Simulation summary

r²SCAN+rVV10 gives La3CdCl3 (Pm-3m, no. 221) a calculated density of 4.75 g cm⁻³, a cohesive energy of 4.25 eV/atom and an electronic density of states at the Fermi level N(EF) of 0.20 per eV per atom.
Boltzmann equation in r²SCAN+D4 gives NbS2Cl2 (C2/m, no. 12) an average lattice thermal conductivity at 300 K from the Boltzmann transport equation with r2SCAN of 6.85 W m-1 K-1, a minimum over directions of the lattice thermal conductivity κl at 300 K from r2SCAN Boltzmann transport of 0.83 W m-1 K-1 and a relative coherence contribution to the lattice thermal conductivity at 300 K (BTE, r2SCAN) of 2 %.
r2SCAN predicts that LuCoC (P42/mmc, no. 131) has a spectral bandwidth of optical hyperbolicity of 0.00 eV, a CIE 1976 a,b chroma of 5, a color coordinate L* of 75, a colour coordinate a* of 1, a b* component in CIE L*a*b* color space of 5 and a minimum plasma energy over polarizations of 2.14 eV.
G0W0 from r²SCAN predicts that TeBr2Cl2 (P2/c, no. 13) (gap: G0W0, wavelength: 589, thickness: 500) has a theoretical G0W0 band gap to which the spectrum is shifted of 3.86 eV.
r2SCAN gives NaMg2Au4 (I4/mmm) a formation energy of -0.45 eV/atom.
r2SCAN gives KNbO2 (P63/mmc, no. 194) (gap: HSE06, wavelength: 589, thickness: 500) a theoretical Kane energy at the minimum direct band gap of 2.97 eV.
HSE06 gives CrTeI (I41md, no. 109) a theoretical bandgap of 0.95 eV.
r²SCAN+rVV10 with independent particles and HSE06's gap, at 589 nm predicts that Ba3Al2Te6 (C2/c, no. 15) has a Δn at 589 nm (for hν < direct Eg) of 0.084 and a refractive index n at 589 nm (below the direct band gap) of 2.73.
r2SCAN predicts that Cs2UO4 (I4/mmm, no. 139) has a static εr of 11.9.
HSE06 gives orthorhombic CsH2AsO4 a theoretical bandgap of 6.06 eV.
G0W0 with spin-orbit coupling gives SbTeI (C2/m, no. 12) a theoretical bandgap of 1.28 eV. In experiments on SbTeI (phase not stated), the optical gap is 1.28 eV (in the basal plane, light polarised E perpendicular to c).
r2SCAN gives Rb2CdF4 (I4/mmm, no. 139) an electronic dielectric constant of 2.16, a frequency of the lowest-lying optic mode at the zone centre of 58 cm^-1 and a wavenumber of the highest vibrational mode at the Brillouin zone center with TO–LO splitting of 467 cm^-1.
r2SCAN gives BaMg4B5 (P4/mmm, no. 123) a formation energy of -0.26 eV/atom.
r2SCAN predicts that MgNi3H (Pm-3m) has a calculated density of 6.88 g cm⁻³, a formation energy ΔEcp relative to the most competing phases of 47 meV per atom, a cohesive energy of 3.71 eV/atom and an electronic density of states at the Fermi level N(EF) of 0.56 per eV per atom.
linear response in PBEsol predicts that CuHg4 (Im-3m, no. 229) has an electron-phonon mass enhancement parameter λ of 0.96.
optB86b-vdW predicts that HfSnN2 (R3m, no. 160) has a formation energy of -0.81 eV/atom.
at 0 K, LDA predicts that Rb2MgSiO4 (I-4, no. 82) has a largest linear electro-optic coefficient at constant strain of 2.53 pm/V, a highest clamped EO figure of merit n³r of 12.3 pm/V and a maximum clamped EO figure of merit n³r/εr (εr in the field direction) of 1.24 pm/V.
DD-r²SCANH predicts that Na2TiO3 (C2/c, no. 15) has a difference between the lowest direct and fundamental band gaps (E_dir − Eg) in DD-r2SCANH of 0.00 eV.
r2SCAN gives Zn2Ga7P9 (Imm2, no. 44) a net spin moment of 0.00 μB per atom.
r2SCAN predicts that K3BiOSe3 (R3m) has a net spin moment of 0.00 μB per atom.
r2SCAN gives rock-salt ZrN (Fm-3m) a calculated density of 7.25 g cm⁻³, a cohesive energy of 7.17 eV/atom and an electronic density of states at the Fermi level N(EF) of 0.33 per eV per atom. In the lab, it shows a density of 7.349 g/cm³ (NaCl type, X-ray density) and a cohesive energy of 7.25 eV per atom (NaCl type).
r²SCAN+rVV10 predicts that Ta2S (P4/nmm, no. 129) has a volume of 16.9 A^3/atom. In the lab, Ta2S (Pbcm) shows a volume of 17.35 Å³/atom (diffraction).
isotropic Eliashberg theory in PBEsol gives ordered Li2Ge0.5Si0.5 (R3m, no. 160) an isotropic Eliashberg Tc of 0.0 K.
r²SCAN+rVV10 gives PbO (C2/c) a formation energy of -1.25 eV/atom. When PbO (litharge, P4/nmm) is measured, the formation enthalpy is -51.5 kcal/mol (298 K).
r²SCAN+rVV10 predicts that Ba4CdSn6 (P-6m2, no. 187) has a net spin moment of 0.00 μB per atom.
HSE06 predicts that K3PdF5 (Pnma, no. 62) has a theoretical bandgap of 3.65 eV.
HSE06 gives SrCaPb (Pnma, no. 62) a volume of 36.0 A^3/atom. Experiment gives SrCaPb (Pnma) a volume of 35.84 Å³/atom (diffraction).
BEEF-vdW predicts that RuOsIrBe (P4mm) (compare: mixture) has a BEEF-vdW formation energy of -0.178 eV/atom, a standard deviation σ_BEEF of the formation energy E_f of 0.023 eV/atom, an ensemble spread of the energy of decomposition into competing phases of 12 meV per atom and a fraction of ensemble samples in which its formation from the competing phases is energetically favourable of 0.0 %.
r²SCAN+rVV10 gives K2LiBAs2 (Cccm, no. 66) a volume of 26.0 A^3/atom.
r2SCAN gives PtCdSb (F-43m, no. 216) a calculated density of 10.78 g cm⁻³, a formation energy ΔEcp relative to the most competing phases of 36 meV per atom, a cohesive energy of 3.51 eV/atom and an electronic density of states at the Fermi level N(EF) of 0.35 per eV per atom.
r²SCAN with spin-orbit coupling predicts that Sn2(BO3)Cl (P321, no. 150) has an αR (CBM, r2SCAN) of 0.29 eV Å, a single-axis share of the spin texture at the conduction band minimum in r²SCAN of 98 %, an overall proportion of CBM spin polarization along one axis from r2SCAN of 97 % and a valley splitting Δv of the valence band edge at the r²SCAN level of 0.000 meV.
r²SCAN+U predicts that RbLi2FeF6 (R-3, no. 148) has a maximum on-site magnetic moment of 4.11 μ_B, a saturation magnetic polarisation Js of 0.00 T and an energy of the lowest non-ferromagnetic order relative to the ferromagnetic state of -0.6 meV per magnetic atom.